Within DD-r²SCANH, Si6C5Ge in C222 is found to have a calculated width of the largest electronic gap close to E$_{F}$ of 1.020 eV and a calculated HOMO-LUMO energy gap ΔE$_{HL}$ of 1.020 eV. Br substituting for Cl in KLiPdCl6 in P312 (1 in 36) was studied in RS-DDH, where its calculated width of the largest electronic gap close to E$_{F}$ equals 3.806 eV and its calculated HOMO-LUMO energy gap ΔE$_{HL}$ equals 3.806 eV. Within r²SCAN+D3(BJ)-ATM, barium incorporated on the titanium sublattice (Ba$_{Ti}$) in titania-II (1 out of 16) is found to have a calculated width of the largest electronic gap close to E$_{F}$ of 2.377 eV and a calculated HOMO-LUMO energy gap ΔE$_{HL}$ of 2.377 eV. In experiments on TiO2 (Pbcn), the band gap is 3.18 eV (powder, nanostructure, valence-loss EELS and UV-VIS diffuse reflectance). Within hybrid DFT (HSE06), SrCrF$_{4}$ in I4/mcm is found to have a calculated width of the largest electronic gap close to E$_{F}$ of 4.308 eV, a calculated HOMO-LUMO energy gap ΔE$_{HL}$ of 4.308 eV and a highest spin magnetic moment among all atomic sites of 3.290 μB. Boron incorporated on the silicon sublattice (B$_{Si}$) (next to 4 Sn) in ordered Sn$_{0.5}$Ge$_{0.1}$Si$_{0.4}$ in Cm (1 out of 12) was studied in hybrid DFT (HSE06), where its calculated width of the largest electronic gap close to E$_{F}$ equals 0.805 eV and its calculated HOMO-LUMO energy gap ΔE$_{HL}$ equals 0.000 eV. Within hybrid DFT (HSE06), Ca$_{4}$Ta$_{4}$SO$_{13}$ in Pmma (distant pair) is found to have a calculated width of the largest electronic gap close to E$_{F}$ of 2.348 eV, a calculated HOMO-LUMO energy gap ΔE$_{HL}$ of 2.348 eV and a pair association energy (negative favors association) of 0.445 eV. Indium incorporated on the lead sublattice (In$_{Pb}$) in PbBrI in Pnma (1 out of 8) was studied in PBE0-1/3 (remark: doubtful), where its calculated width of the largest electronic gap close to E$_{F}$ equals 2.064 eV. Within hybrid DFT (HSE06), bismuth incorporated on the antimony sublattice (Bi$_{Sb}$) (site 1 of 2) in Zr$_{2}$TiNi$_{4}$Sb$_{4}$ in I-42m (1 out of 12) is found to have a calculated width of the largest electronic gap close to E$_{F}$ of 0.669 eV and a calculated HOMO-LUMO energy gap ΔE$_{HL}$ of 0.669 eV. Within DFT (r2SCAN), PbGaBO$_{4}$ in Pnma is found to have a calculated width of the largest electronic gap close to E$_{F}$ of 3.645 eV and a calculated HOMO-LUMO energy gap ΔE$_{HL}$ of 3.645 eV. Within hybrid DFT (HSE06), selenium incorporated on the phosphorus sublattice (Se$_{P}$) in CsRbAuP in P2$_{1}$/m (1 out of 8) is found to have a calculated width of the largest electronic gap close to E$_{F}$ of 1.217 eV and a calculated HOMO-LUMO energy gap ΔE$_{HL}$ of 0.000 eV. A neutral vacancy on the aluminum sublattice (V$_{Al}$) (4-fold site) in ordered MgIn$_{0.5}$Al$_{1.5}$O$_{4}$ in C2/m (supercell of 28 atoms) was studied in hybrid DFT (HSE06), where its calculated width of the largest electronic gap close to E$_{F}$ equals 1.798 eV, its calculated HOMO-LUMO energy gap ΔE$_{HL}$ equals 1.081 eV, its cell spin magnetic moment equals 3 μB and its highest spin magnetic moment among all atomic sites equals 0.679 μB. Within MS1, terlinguaite (Hg$_{2}$OCl) is found to have a calculated width of the largest electronic gap close to E$_{F}$ of 1.976 eV and a calculated HOMO-LUMO energy gap ΔE$_{HL}$ of 1.976 eV. A neutral vacancy on the oxygen sublattice (V$_{O}$) (next to 2 Ge) in ordered Si$_{0.5}$Ge$_{1.5}$N$_{2}$O in P1 (supercell of 30 atoms) was studied in TASK, where its calculated width of the largest electronic gap close to E$_{F}$ equals 4.054 eV and its calculated HOMO-LUMO energy gap ΔE$_{HL}$ equals 4.054 eV. Within r²SCAN0, silver incorporated on the zinc sublattice (Ag$_{Zn}$) in ZnAl$_{2}$GeN$_{4}$ in I-42m (1 out of 5) is found to have a calculated width of the largest electronic gap close to E$_{F}$ of 2.769 eV, a cell spin magnetic moment of 1 μB and a highest spin magnetic moment among all atomic sites of 0.306 μB. Within DD-RSH-CAM, tantalum incorporated on the niobium sublattice (Ta$_{Nb}$) in double perovskite strontium aluminum niobate (1 out of 4) is found to have a calculated width of the largest electronic gap close to E$_{F}$ of 5.960 eV and a calculated HOMO-LUMO energy gap ΔE$_{HL}$ of 5.960 eV. Hafnium incorporated on the yttrium sublattice (Hf$_{Y}$) in ordered YSc$_{0.5}$Al$_{0.5}$N$_{2}$ in C2/m (1 out of 8) was studied in r²SCAN+SOC, where its calculated width of the largest electronic gap close to E$_{F}$ equals 0.749 eV and its calculated HOMO-LUMO energy gap ΔE$_{HL}$ equals 0.000 eV. A neutral vacancy on the aluminum sublattice (V$_{Al}$) (site 1 of 5) in ordered In$_{0.125}$Al$_{0.875}$P$_{0.125}$As$_{0.875}$ in Cm (supercell of 32 atoms) was studied in TASK, where its calculated width of the largest electronic gap close to E$_{F}$ equals 1.850 eV and its calculated HOMO-LUMO energy gap ΔE$_{HL}$ equals 0.000 eV. A neutral vacancy on the rubidium sublattice (V$_{Rb}$) in RbKMnF$_{6}$ in F-43m (supercell of 36 atoms) was studied in r²SCAN+rVV10, where its calculated width of the largest electronic gap close to E$_{F}$ equals 3.377 eV and its calculated HOMO-LUMO energy gap ΔE$_{HL}$ equals 0.000 eV. Arsenic incorporated on the sulfur sublattice (As$_{S}$) in ordered AgInS$_{0.5}$Te$_{1.5}$ in C2 (1 out of 4) was studied in r²SCAN+rVV10, where its calculated width of the largest electronic gap close to E$_{F}$ equals 0.449 eV and its calculated HOMO-LUMO energy gap ΔE$_{HL}$ equals 0.000 eV. Within DD-PBE0, ilmenite CdSnO3 in R-3 is found to have a calculated width of the largest electronic gap close to E$_{F}$ of 3.265 eV and a calculated HOMO-LUMO energy gap ΔE$_{HL}$ of 3.265 eV. As measured, CdSnO3 (R-3) has a band gap of 3.07 eV (ilmenite). Within hybrid DFT (HSE06), tristrontium silicate in P4/ncc is found to have a calculated width of the largest electronic gap close to E$_{F}$ of 5.496 eV and a calculated HOMO-LUMO energy gap ΔE$_{HL}$ of 5.496 eV. Silicon incorporated on the gallium sublattice (Si$_{Ga}$) in InGaTe$_{3}$ in P2$_{1}$/c (1 out of 8) was studied in DFT (r2SCAN), where its calculated width of the largest electronic gap close to E$_{F}$ equals 0.836 eV and its calculated HOMO-LUMO energy gap ΔE$_{HL}$ equals 0.000 eV. A neutral O vacancy (next to 4 La) in La6IrO12 in R-3 (38-atom cell) was studied in hybrid DFT (HSE06) (remark: doubtful), where its calculated width of the largest electronic gap close to E$_{F}$ equals 1.744 eV. Within r²SCANh, BaCaZnSe$_{3}$ in Cmcm is found to have a calculated width of the largest electronic gap close to E$_{F}$ of 2.873 eV and a calculated HOMO-LUMO energy gap ΔE$_{HL}$ of 2.873 eV.